Calculated properties

[PET-OMat-S+D3(BJ) (machine-learned potential)] rhombohedral InSe: directionally averaged lattice thermal conductivity κ_L at 300 K = 6.681 W m⁻¹ K⁻¹, phonon thermal conductivity perpendicular to the c-axis at 300 K = 9.297 W m⁻¹ K⁻¹, c-axis lattice thermal conductivity at 300 K = 1.449 W m⁻¹ K⁻¹, directionally averaged lattice thermal conductivity at 300 K without isotope scattering = 6.792 W m⁻¹ K⁻¹ [experimental value: thermal conductivity = 0.76 W/(m K) (along c, 295 K, time-domain thermoreflectance), thermal conductivity = 10.42 W/(m K) (γ, in the basal plane), thermal conductivity = 0.76 W/(m K) (γ, along c)]
[PET-OMat-S+D3(BJ) (machine-learned potential)] Al5BN6 (space group P31m): directionally averaged lattice thermal conductivity κ_L at 300 K = 119.1 W m⁻¹ K⁻¹, phonon thermal conductivity perpendicular to the c-axis at 300 K = 115.1 W m⁻¹ K⁻¹, c-axis lattice thermal conductivity at 300 K = 127.2 W m⁻¹ K⁻¹, directionally averaged lattice thermal conductivity at 300 K without isotope scattering = 119.7 W m⁻¹ K⁻¹
[r2SCAN meta-GGA] B6As (space group R-3m): directionally averaged lattice thermal conductivity κ_L at 300 K = 138.3 W m⁻¹ K⁻¹, phonon thermal conductivity perpendicular to the c-axis at 300 K = 147.3 W m⁻¹ K⁻¹, c-axis lattice thermal conductivity at 300 K = 120.4 W m⁻¹ K⁻¹, directionally averaged lattice thermal conductivity at 300 K without isotope scattering = 149.3 W m⁻¹ K⁻¹ [experimental value: thermal conductivity = 1.2 W/(cm K) (rhombohedral), thermal conductivity = 1.2 W/(cm K), or 120 W/(m K) (single crystal, 298 K)]
[PET-OMAD-S (machine-learned potential)] SnSi5 (space group I-4m2), +2.4% uniaxial strain along [110]: directionally averaged lattice thermal conductivity κ_L at 300 K = 30.37 W m⁻¹ K⁻¹, phonon thermal conductivity perpendicular to the c-axis at 300 K = 36.56 W m⁻¹ K⁻¹, directionally averaged lattice thermal conductivity at 300 K without isotope scattering = 32.39 W m⁻¹ K⁻¹